[r2SCAN] molybdenum trioxide (MoO₃) (I23): cell volume per atom = 13.4 Å³/atom [expt.: MoO3 (Pnma): volume = 12.69 Å³/atom (diffraction)]
[HSEsol] TlAu8In7Se16 (P-4): cell volume per atom = 28.2 Å³/atom
[r2SCAN] Mn₂YSi₂ (I4/mmm): cell volume per atom = 15.8 Å³/atom
[r2SCAN] rutile MgF2 (P42/mnm): cell volume per atom = 10.8 Å³/atom [expt.: volume = 10.87 Å³/atom (diffraction)]